Simulation summary

Formula; Space group; System; Theory; Remark; Volume [Å³ per atom]; observed
orthorhombic Al4As3P; Pmm2, No. 25; -; PBEsol+D3(BJ); -; 22; -
Hg2AsI; R3m; -1.6% biaxial strain in the (0001) plane; DFT-PBEsol; -; 33; -
ferroelectric orthorhombic HfO2; -; +0.8% biaxial strain parallel to (010); DFT-PBEsol; -; 11; unstrained HfO2 (P21/c): volume 11.53 Å³/atom (diffraction)
tetragonal MoO6W; P4cc, No. 103; -0.5% biaxial strain parallel to (001); DFT-PBE; -; 14; -
chalcopyrite ZnGeAs2; I-42d; +0.5% uniaxial strain along [001]; DFT-PBE; -; 24; unstrained ZnGeAs2 (I-42d): volume 22.40 Å³/atom (diffraction)
rhombohedral AlInO3; R-3c, No. 167; -; DFT-PBEsol; -; 10; -
orthorhombic Si4TaTi2V; Pmm2, No. 25; -; PET-OMAD-S (machine-learned potential); doubtful: it relaxed to a cell whose proportions differ from the given one's by over 8%; 14; -
hexagonal AsCs2SeY; P-6m2, No. 187; +0.8% [11-20] uniaxial strain; DFT-PBEsol; -; 43; -
CuAu-I ordered As2GaIn; -; -; DFT-r2SCAN; -; 26; -
Fe2O4Si spinel; -; +3% biaxial strain parallel to (001); PET-OMat-S (machine-learned potential); -; 11; unstrained Fe2O4Si (Fd-3m): volume 9.98 Å³/atom (296 K, diffraction)
cubic I2Sr; Fm-3m, No. 225; +1.5% biaxial strain parallel to (001); PBE+D3(BJ); -; 43; unstrained I2Sr (Pbca): volume 41.45 Å³/atom (diffraction)
tetragonal KLaO6Sn2; P4/mmm, No. 123; -; DFT-PBE; -; 14; -
rhombohedral As2Ga2In3P3; R3m, No. 160; P = 2 GPa; r²SCAN+D4; -; 24; -
monoclinic S2SnZn; Pm, No. 6; -; DFT-PBEsol; -; 23; -
orthorhombic AgClPSb; Amm2, No. 38; P = 4.5 GPa; DFT (LDA); -; 19; -
orthorhombic MnRb2Te2; Ibam, No. 72; P = 8 GPa; DFT-PBEsol; -; 30; MnRb2Te2 (Ibam) at ambient pressure: volume 39.08 Å³/atom (diffraction)
SrAg4PbO4; C2; -; MACE-MPA-0 (machine-learned potential); -; 19; -
monoclinic MnO8SnTa2; C2/m, No. 12; +2.4% biaxial strain parallel to (100); DFT-PBEsol; -; 15; -
hexagonal N2WZr; P-6m2, No. 187; +2% [0001] uniaxial strain; DFT-PBE; -; 11; -
NiCl2; Fm-3m; -; DFT (LDA); -; 17; NiCl2 (R-3m): volume 20.31 Å³/atom (diffraction)
WReS2Se2; P3m1; -; optB88-vdW; -; 20; -
tetragonal SSeZn2; P-4m2, No. 115; -; DFT-PBE; -; 22; -
rhombohedral Te2W; R3m, No. 160; -; r²SCAN+rVV10; -; 26; -
NiAs-type BiNi; -; +0.8% biaxial strain parallel to (11-20); DFT-PBEsol; -; 19; -
rhombohedral C; R-3m, No. 166; -; vdW-DF2; -; 9; C (Fd-3m): volume 5.67 Å³/atom (323 K, diffraction)
tetragonal CuLaOSe; P4/nmm, No. 129; -2.4% biaxial strain parallel to (001); DFT-PBEsol; -; 17; unstrained CuLaOSe (P4/nmm): volume 18.19 Å³/atom (diffraction)
L21 AlCo2Cr; -; -; MACE-MPA-0 (machine-learned potential); -; 12; -
trigonal C4Si3Sn; P3m1, No. 156; +3% biaxial strain parallel to (0001); PET-OMat-S (machine-learned potential); -; 13; -
tetragonal FeGe4Mn3Nd2; P-4m2, No. 115; -; DFT-PBE; -; 17; -
cubic BaO3Ti; -; -; SevenNet-l3i5+D3(BJ) (machine-learned potential); -; 13; volume 12.86 Å³/atom (diffraction)
tetragonal AsLiMn; P4/nmm, No. 129; -; MACE-MPA-0 (machine-learned potential); -; 15; -
tetragonal CoNi6Pt; P4/mmm, No. 123; -; DFT-PBEsol; -; 11; -